Calculated properties

SrNiSO$_{6}$ (P312) by MACE-MPA-0 (machine-learned potential) -> lowest optical phonon frequency at Γ (imaginary shown as negative) 103.6 1/cm
HfScZn$_{2}$ (Fm$\bar{3}$m), same cell size and shape as HfTiZn$_{2}$ by WC -> mean density of states in a window of roughly ±0.2 eV centred on E$_{F}$ 0.889 states/eV per atom, mean Fermi velocity ⟨v$_{F}$⟩ 2.573 10⁵ m/s
AlB$_{4}$N$_{5}$ (I$\bar{4}$m2), under biaxial strain of -2.25% in the (001) plane, other dimensions fixed by GGA-PBEsol -> strain energy E$_{s}$ 17.88 meV per atom, direction-averaged in-plane stress σ$_{ip}$ (positive for tension) -19.97 GPa
Ga$_{2}$Al$_{2}$N$_{3}$P (P3m1), uniaxial strain ε = +2.4% along [1$\bar{1}$00] by GGA-PBEsol (remark: doubtful) -> electrical resistivity at 300 K 32.9 μΩ-cm
BaCa8As6 (R-3) by GGA-PBEsol -> second-order elastic constant C$_{13}$ 30.32 GPa, second-order elastic constant C$_{33}$ 36.55 GPa, second-order elastic constant C$_{44}$ 31.43 GPa, VRH Poisson's ratio 0.284, longitudinal sound speed in the polycrystalline material 4.293 km s⁻¹, shear sound speed (polycrystalline) 2.358 km s⁻¹
SnPtTe4 (Imma) by GGA-PBEsol -> B$_{0}$ 24 GPa
Au$_{3}$Rh (Pm$\bar{3}$m) by PET-OMat-S (machine-learned potential) -> E$_{form}$ 0.13 eV per atom
VMoP$_{2}$ (Pmc2$_{1}$) by GGA-PBEsol (remark: without LO-TO splitting) -> maximum zone-center phonon frequency (no LO-TO splitting) 426 1/cm
Ti$_{3}$Sn$_{2}$S$_{5}$Se$_{5}$ (P3m1), same cell size and shape as Hf$_{3}$Sn$_{2}$S$_{5}$Se$_{5}$ by HSE06+D3(BJ) -> calculated direct band gap 0.615 eV
InAl3N2P2 (P3m1) by DFT-LDA -> lowest optical phonon frequency at Γ (imaginary shown as negative) 51.24 1/cm
molybdenum triboride (MoB$_{3}$) (R$\bar{3}$m) by HSE12s -> calculated energy gap 0.00 eV
NbSi$_{3}$CGe$_{3}$ (R3m) by HSE -> calculated energy gap 0.00 eV
HfTiVN$_{3}$ (P3m1), -0.8% isotropic strain within the (0001) plane by PBEsol+DMFT -> long-time d-shell moment in the paramagnet (maximum over sites) 1.419 μB, largest unscreened (instantaneous) d-shell local moment 2.181 μB, ratio of the quasiparticle effective mass to the band mass 2.857
TaNi$_{3}$ (Pm$\bar{3}$m) by HSE -> lowest optical phonon frequency at Γ (imaginary shown as negative) 129.5 1/cm
CoBiS (Pmn2$_{1}$) by GGA-PBEsol -> E$_{form}$ -0.29 eV per atom
LaSc3S4 (Pm-3m), -1.5% biaxial strain in the (001) plane by MS2 -> calculated energy gap 0.00 eV
Mg3BN3 (P4/mmm), -1.2% uniaxial strain along [001] by DD-r2SCANH -> calculated direct band gap 1.984 eV
CrB2 (P63/mmc) by HSE -> cell volume per atom 7.6 Å3/atom; vs lab value: CrB2 (P6/mmm): volume 7.82 Å³/atom (diffraction)
LaThN$_{2}$I (P2$_{1}$/m), pressure: 1 GPa by HSE -> lowest optical phonon frequency at Γ (imaginary shown as negative) 36.98 1/cm
KInSe2 (I-4m2) by PET-OMat-S+D3(BJ) (machine-learned potential) -> B$_{0}$ 30 GPa
Mg$_{5}$PdZn (P4/mmm) by HSE -> lowest optical phonon frequency at Γ (imaginary shown as negative) 96.87 1/cm
Fr$_{2}$KYCl$_{6}$ (Fm$\bar{3}$m) by GGA-PBEsol -> calculated direct band gap 4.919 eV
Ag2CdI4 (I-42m) by GFN1-xTB (tight binding) -> cell volume per atom 37.9 Å3/atom
indium phosphide (InP) (Cmc2$_{1}$) by HSE -> calculated energy gap 1.44 eV; vs lab value: InP (cubic (-43m), F-43m): band gap 1.35 eV